formula & space group & case & functional & remark & result & lab value \\
\hline
Cd2SSe & P4/mmm, tetragonal & - & r2SCAN+D4 & - & lowest zone-center optical phonon frequency (negative if imaginary) 43.94 cm⁻¹ & - \\
CoNiIn2 & P4/mmm, tetragonal & -2.4% biaxial (001) strain at constant perpendicular cell length & MACE-MPA-0 (machine-learned potential) & - & lowest zone-center optical phonon frequency (negative if imaginary) 115.1 cm⁻¹ & - \\
Ta5HfC6 & P-3m1, trigonal & - & PET-MAD-S 1.6 (machine-learned potential) & - & lowest zone-center optical phonon frequency (negative if imaginary) 69.04 cm⁻¹ & - \\
NiAs-type ScTe & P63/mmc, hexagonal & +3% isotropic strain within the (0001) plane & PET-OMat-S (machine-learned potential) & - & lowest zone-center optical phonon frequency (negative if imaginary) 112.2 cm⁻¹ & - \\
WS2 & P63/mmc & +2% biaxial strain in the (0001) plane & PBE+D3(BJ) & - & lowest zone-center optical phonon frequency (negative if imaginary) 28.88 cm⁻¹; mean high-frequency relative permittivity 11.86; directionally averaged long-wavelength refractive index 3.443 & unstrained WS2 (3R, R3m): electronic permittivity = 6.8 (along c, 77 K, derived from reflectance at 0.83 um, liquid-nitrogen temperature); unstrained WS2 (layered, uniaxial, P63/mmc): refractive index = 2.44 (at 1550 nm, along c, spectroscopic ellipsometry) \\
LiKBr2 & P4/mmm, tetragonal & - & PET-OMAD-S (machine-learned potential) & - & lowest zone-center optical phonon frequency (negative if imaginary) -167.3 cm⁻¹ & - \\
AgCaAlAs2 & Pmmm & - & PET-OMat-S (machine-learned potential) & - & lowest zone-center optical phonon frequency (negative if imaginary) -121.4 cm⁻¹ & - \\
NiHgAsBr & P3m1 & - & SevenNet-l3i5 (machine-learned potential) & doubtful: it relaxed to a cell whose proportions differ from the given one's by over 8% & lowest zone-center optical phonon frequency (negative if imaginary) 22.20 cm⁻¹ & - \\
Y2InN3 & Immm, orthorhombic & - & PET-OMat-S+D3(BJ) (machine-learned potential) & - & lowest zone-center optical phonon frequency (negative if imaginary) 107.9 cm⁻¹ & - \\
AlN & P-6m2, hexagonal & - & vdW-DF-C09 & - & lowest zone-center optical phonon frequency (negative if imaginary) -323.8 cm⁻¹ & - \\
tetragonal BaTiO3 & P4mm, tetragonal & +2.4% isotropic strain within the (100) plane & r2SCAN+D3(BJ) & - & lowest zone-center optical phonon frequency (negative if imaginary) -226.4 cm⁻¹ & - \\
1T-NbSe2 & - & -3% isotropic strain within the (0001) plane & rev-vdW-DF2 & - & lowest zone-center optical phonon frequency (negative if imaginary) 145.9 cm⁻¹ & - \\
Sn2GeSi5 & P3m1, trigonal & - & DFT (PBEsol) & - & lowest zone-center optical phonon frequency (negative if imaginary) 31.31 cm⁻¹ & - \\
Sn2SO5 & C2/m, monoclinic & - & MACE-MPA-0 (machine-learned potential) & - & lowest zone-center optical phonon frequency (negative if imaginary) 22.38 cm⁻¹ & - \\
SnSi2Ge3 & Imm2, orthorhombic & uniaxial [001] strain of +0.5% & DFT (PBEsol) & - & lowest zone-center optical phonon frequency (negative if imaginary) 61.56 cm⁻¹ & - \\
RbBiF6 & R-3, rhombohedral & - & r2SCAN meta-GGA & - & lowest zone-center optical phonon frequency (negative if imaginary) 74.30 cm⁻¹; mean high-frequency relative permittivity 2.218; directionally averaged long-wavelength refractive index 1.489; signed birefringence (n_ε − n_ω) 0.018 & - \\
GaAl2N3 & P3m1, trigonal & - & DFT (PBE) & - & lowest zone-center optical phonon frequency (negative if imaginary) 146.2 cm⁻¹; mean high-frequency relative permittivity 5.021 & - \\
Rb2Ni3S4 & Fmmm, orthorhombic & uniaxial [010] strain of -0.75% & DFT (PBEsol) & - & lowest zone-center optical phonon frequency (negative if imaginary) 69.38 cm⁻¹ & - \\
Ta3NbC3Si & Immm, orthorhombic & - & PET-OMAD-S (machine-learned potential) & - & lowest zone-center optical phonon frequency (negative if imaginary) 39.51 cm⁻¹ & - \\
TiSiO4 & Pmc21 & - & rigid-ion Morse (force field) & - & lowest zone-center optical phonon frequency (negative if imaginary) 28.37 cm⁻¹ & - \\
B2 CoAl & - & +0.5% isotropic strain within the (110) plane & DFT (PBE) & - & lowest zone-center optical phonon frequency (negative if imaginary) 316.7 cm⁻¹ & - \\
CoPtAgAl & F-43m, cubic & - & PET-OMat-S (machine-learned potential) & - & lowest zone-center optical phonon frequency (negative if imaginary) 130.6 cm⁻¹ & - \\
willemite-II Si3N4 & I-43d & -1% uniaxial strain along [111] & DFT (PBEsol) & - & lowest zone-center optical phonon frequency (negative if imaginary) 271.6 cm⁻¹ & - \\
MnSe & P63/mmc, hexagonal & +1.5% biaxial (10-10) strain at constant perpendicular cell length & MACE-MPA-0 (machine-learned potential) & - & lowest zone-center optical phonon frequency (negative if imaginary) 103.3 cm⁻¹ & - \\